Simulation summary

[HSE06] KAgAl2Br8 in P-3: calculated E_g^dir = 4.53 eV, calculated electronic band gap E_g with SOC included = 4.41 eV
[r²SCAN] Li5MnN4 in Pmmn: E_form = -0.59 eV/atom
[r²SCAN] Sc4Mg3Ag2 in C2/m: mean atoms-in-molecules (AIM) basin volume for Sc = 19.4 Å^3, mean atoms-in-molecules (AIM) basin volume for Mg = 13.9 Å^3, mean atoms-in-molecules (AIM) basin volume for Ag = 35.3 Å^3
[r²SCAN] Ca4Al2N in I4_1/amd: ε_2 at 3 eV excluding the intraband (Drude) term = 11, ε_2 at 5 eV excluding the intraband (Drude) term = 4.2
[r²SCAN] La3Ni2Ru2P4 in P-3m1: bare conduction-electron plasma energy E_p = 3.47 eV, smallest principal Drude plasma energy ħω_p = 1.09 eV, lowest plasmon frequency = 15.50 eV, solar-weighted absorptance of an optically thick sample = 51 %, luminous transmittance of a 10 nm thick film = 33 %, bandwidth of hyperbolic dispersion = 0.00 eV
[r2SCAN+rVV10] LaScSb in P4/nmm: shortest Sc–Sb distance = 3.04 Å, shortest La–Sb distance = 3.29 Å
[r2SCAN+rVV10] RbMgSbS3 in P2_1/m: electron effective mass along the b axis = 0.19 m_0, electron effective mass m_e* at 4° from a = 2.5 m_0, m_e* at 4° from the ab-plane normal = 29 m_0
[r²SCAN] Ba8PdPt2Au in P2/m: mean atoms-in-molecules (AIM) basin volume for Ba = 42.7 Å^3, mean atoms-in-molecules (AIM) basin volume for Pd = 49.2 Å^3, mean atoms-in-molecules (AIM) basin volume for Pt = 49.5 Å^3, mean atoms-in-molecules (AIM) basin volume for Au = 54.1 Å^3
[r2SCAN+rVV10] TlSrLaCl6 in P-31c: chlorine 3p occupation number per atom = 5.6, VBM-referenced center of mass of the occupied Cl 3p partial DOS = -1.76 eV
[r2SCAN with spin–orbit coupling] Ni5Cu2Zn in I4/mmm: anisotropy constant K = -0.24 MJ/m³, E_MAE = -0.027 meV per magnetic atom, spin magnetisation = 0.30 T
[r²SCAN] Pr3Si2S8Cl in C2/c: energy separation between the two highest valence bands = 0.00 eV
[r2SCAN+rVV10] AgC3N2H6S in P-1: calculated E_g^dir = 3.73 eV
[HSE06] CuScZrS4 in Imma: largest principal hole effective mass = 0.84 m_0, hole DOS effective mass = 0.93 m_0, effective DOS N_v (T = 300 K) = 2.3e+19 per cm³
[r²SCAN] LiAg5F6 in C2/m: m_e* = 0.48 m_0
[r²SCAN] Sc3Ir2PdAl3 in P-62m: scandium 3d occupation number per atom = 1.8, Sc 3d-band center vs. E_F (occupied states) = -2.47 eV, iridium 5d occupation number per atom = 8.2, Ir 5d-band center vs. E_F (occupied states) = -2.92 eV, palladium 4d occupation number per atom = 9.3, Pd 4d-band center vs. E_F (occupied states) = -4.26 eV
[r2SCAN+rVV10] KIrH2Cl8 in P-1: antiferromagnetic-to-paramagnetic transition temperature = 42 K, mean-field estimate of the ordering temperature = 96 K, paramagnetic Curie temperature θ_p = -90 K, magnon band width = 26 meV, maximum magnon velocity v_max = 21 km s⁻¹, minimum spin-wave velocity = 4.3 km s⁻¹
[r²SCAN] Ca2Pd3PtSi4 in P-4m2: density of states at the Fermi energy = 0.42 per eV per atom
[r²SCAN] Ca3B2N4 in C2/m: average Ca Bader charge = 1.51 e, average B Bader charge = 2.13 e, average N Bader charge = -2.20 e
[r2SCAN with spin–orbit coupling] Na8P8O24·6H2O in P-1: r2SCAN-calculated gap including spin-orbit effects = 5.63 eV
[r2SCAN+rVV10] PaHI2 in P6_3/mmc: V/N = 27.3 A^3/atom
[r²SCAN] Ba3CuSb2O9 in Cmc2_1: rate of change of the band gap with pressure = 20.0 meV/GPa, calculated band gap volume deformation potential = -2.41 eV, calculated hydrostatic deformation potential of the lowest direct gap (dE/d ln V) = -2.41 eV, logarithmic derivative of the magnetic moment with respect to volume = 0.13, bulk modulus −V(∂P/∂V) = 120 GPa
[HSE06] Co8Rh2Pt in C2/m: calculated electronic band gap = 0.00 eV
[r2SCAN shifted to the HSE06 gap] KGdCuO3 in C2/m: calculated optical absorption onset relative to E_g = 0.04 eV, direct-transition absorption onset at α = 10 × 10⁴ cm⁻¹ = 3.57 eV, coefficient of direct absorption for 589 nm light = 0.00 per μm, limiting efficiency of a 0.5-micrometre-thick solar cell based on the direct absorption spectrum = 1.0 %
[r²SCAN] Cu2GeSe3 in P31m: E_form = -0.21 eV/atom [lab value: Cu2GeSe3 (Cc): formation enthalpy = -173.9 kJ/mol (powder, 298 K, EMF with a solid Cu+ electrolyte)]
[r2SCAN+rVV10] CH10AlFN2O6P2 in Cmcm: ratio of bulk modulus to shear modulus = 2.95, longitudinal speed of sound = 5.29 km s⁻¹, speed of sound (transverse waves) = 2.56 km s⁻¹, mean sound velocity v_m = 2.87 km s⁻¹, Debye temp. = 406 K, minimum lattice thermal conductivity κ_min = 1.3 W/(m K)
[r2SCAN+rVV10] Tl2Sc2NpS6 in C2/m: Np spin moment magnitude (with SOC) = 2.75 μ_B
[r²SCAN] Rh2Si in Fm-3m: V/N = 14.4 A^3/atom
[r²SCAN] SrCu2SeS in Cmcm: shear modulus μ = 31.1 GPa, modulus of elasticity in tension = 81.3 GPa, negative ratio of transverse to axial strain = 0.31, calculated density = 5.58 g/cm^3, bulk modulus −V(∂P/∂V) = 69.4 GPa, universal anisotropy index A^U = 0.88
[r2SCAN+rVV10] C16H23N3O5 in P1: mean atoms-in-molecules (AIM) basin volume for C = 8.6 Å^3, mean atoms-in-molecules (AIM) basin volume for H = 6.0 Å^3, mean atoms-in-molecules (AIM) basin volume for O = 15.8 Å^3, mean atoms-in-molecules (AIM) basin volume for N = 13.6 Å^3
[HSE06] Rb3Mo10O30 in C2/m: calculated E_g (one spin channel) = 0.46 eV
[r²SCAN] Au2ZnSn in Pmmn: bandwidth of hyperbolic dispersion = 0.00 eV, average interband ε₂ between 800 and 2500 nm = 36
[r2SCAN+rVV10] KLi2SbI6 in R-3: shortest Li–I distance = 2.95 Å, shortest Sb–I distance = 3.02 Å, shortest K–I distance = 3.45 Å